Simulation summary

1. monoclinic Ac2ThGeSe3 in Cc, #9: r²SCAN+rVV10 shear modulus μ 38 GPa, Young's modulus E 96 GPa
2. ReAlSi in Fdd2: r2SCAN net magnetic moment μ 0.00 μB per atom
3. orthorhombic CeRu2B2 in Fddd, #70: r2SCAN calculated bandgap 0.00 eV
4. TlBiCdTe3 in Cmcm: r²SCAN+rVV10 shear modulus μ 14 GPa, Young's modulus E 35 GPa
5. Sc3BeAl3Si2 in P-62m: r2SCAN mass density 3.15 g/cm^3, energy relative to competing phases 27 meV atom⁻¹, cohesive energy (E_coh) 4.59 eV per atom, Fermi-level density of states 0.42 per eV per atom
6. tetragonal LiMnP in P4/nmm, #129: HSE06 formation energy per atom -0.78 eV per atom
7. trigonal SbI3: rev-vdW-DF2 mean atomic volume 41.1 A^3/atom; vs observed: volume = 42.20 Å³/atom (diffraction)
8. orthorhombic SrMgSi in Pnma, #62: r2SCAN mass density 3.05 g/cm^3, energy relative to competing phases 12 meV atom⁻¹, cohesive energy (E_coh) 3.19 eV per atom
9. LiSrBi in P-62m: HSE06 net magnetic moment μ 0.00 μB per atom
10. rhombohedral ordered Sc0.5Al0.5N in R-3m, #166: PBE mean atomic volume 10.0 A^3/atom
11. trigonal Eu3Al2F12 in P-3, #147: PBE net magnetic moment μ 1.24 μB per atom
12. hexagonal TaMoN2 in P6_3/mmc, #194: PBE compression modulus 339 GPa
13. hexagonal CrRu2Os2 in P6_3/mmc, #194: r2SCAN mean atomic volume 13.7 A^3/atom
14. Sr2CaRuO6 in P21/c: r2SCAN (remark: the magnetic order is undecided) net magnetic moment μ 0.20 μB per atom
15. orthorhombic CrNbO4 in Pnc2, #30: PBE mass density 5.29 g/cm^3, energy relative to competing phases 27 meV atom⁻¹, cohesive energy (E_coh) 6.29 eV per atom
16. monoclinic NaEuAlNbO6 in Cm, #8, U: 5, valence: 3: r²SCAN+U, with Eu³⁺ and U = 5 eV r2SCAN+U band gap including 4f electrons 1.12 eV
17. MnNiCuIn in F-43m: r2SCAN mean atomic volume 14.1 A^3/atom
18. tetragonal BaYCuMnO5 in P4/nmm, #129: r2SCAN formation energy per atom -2.53 eV per atom
19. cubic ScCo4Cu in F-43m, #216: r2SCAN highest magnetic moment on any atom 1.80 μ_B, magnetisation μ_0M 0.91 T, absolute spin polarisation at the Fermi level 68 %, E(lowest non-FM order) − E(FM) 111 meV per magnetic atom
20. rhombohedral Fe3TiO6 in R3, #146: r²SCAN+rVV10 calculated bandgap 0.00 eV
21. Ba2IrSi5 in Amm2: PBE mean atomic volume 21.7 A^3/atom
22. tetragonal CaTcO4 in I4_1/a, #88: r2SCAN net magnetic moment μ 0.00 μB per atom
23. hexagonal LuZnSn in P6_3/mmc, #194: r2SCAN shear modulus μ 47.1 GPa, Young's modulus E 116 GPa
24. triclinic BeGa3AsTe4 in P1, #1: r2SCAN net magnetic moment μ 0.00 μB per atom